First-principles data

Q: What does DFT-PBEsol give for HfVPd2Si4 (space group P4/mmm)?
A: The volume is 14.1 Å³ per atom.

Task: estimate the DFT-HSE06 result for YNbO₄ (space group F4̄3m, #216) (remark: doubtful).
Answer: hole mass (harmonic mean over directions) 2.271 m_e

Task: estimate the DFT-PBEsol result for SbAsO₄ (space group I4₁/a, #88).
Answer: formation energy -1.25 eV per atom

Task: estimate the mBJ result for 4H-SiC (ε_biax = -1.5% in the (112̄0) plane, all other strains zero).
Answer: computed band gap 3.10 eV
In the lab, unstrained SiC (4H polytype, P63mc) shows a band gap of 3.26 eV.

Task: estimate the DFT-PBEsol result for KN₃ (space group R3̄m, #166).
Answer: elastic constant C13 16.78 GPa, elastic constant C33 52.18 GPa, elastic constant C44 2.37 GPa, Poisson's ratio (Hill average) 0.390, longitudinal speed of sound in a polycrystal 3.805 km/s and transverse speed of sound in a polycrystal 1.615 km/s

Task: estimate the DFT (LDA) result for Cu2SnTe3 (space group Imm2) (+3% biaxial strain in the (010) plane).
Answer: density of states within about 0.2 eV of the Fermi level 0.183 states/eV per atom, energy relative to the unstrained cell 14.99 meV/atom and mean in-plane stress, positive in tension 2.745 GPa

Q: What does DFT-r2SCAN give for C40 VSi₂ (remark: without LO-TO splitting)?
A: The highest zone-center phonon is 428 cm⁻¹.

Q: What does PBEsol+DMFT give for PrMn₂Si₂ (space group I4/mmm, #139)?
A: The largest lasting moment of a d shell in the paramagnet is 1.862 μB and the largest instantaneous moment of a d shell is 2.579 μB.

Q: What does PBEsol+DMFT give for Ru₃AgNi₂ (space group P3m1, #156)?
A: The largest lasting moment of a d shell in the paramagnet is 0.391 μB, the largest instantaneous moment of a d shell is 1.577 μB and the mass enhancement of the quasiparticles is 1.851.

Task: estimate the SOGGA result for GaAl₂P₃ (space group I4̄m2, #119) (ε = +2.4% along [001], all other strain components zero).
Answer: energy relative to the unstrained cell 4.526 meV/atom and uniaxial stress, positive in tension 3.068 GPa

Task: estimate the DFT-r2SCAN result for NaLiZnSiSe4 (space group Pc).
Answer: electron effective mass 0.31 electron masses

Q: What does HSE06+D3 give for Sn₃ZnO₄ (space group Amm2, #38) (-3% (001) biaxial strain)?
A: The computed band gap is 0.99 eV.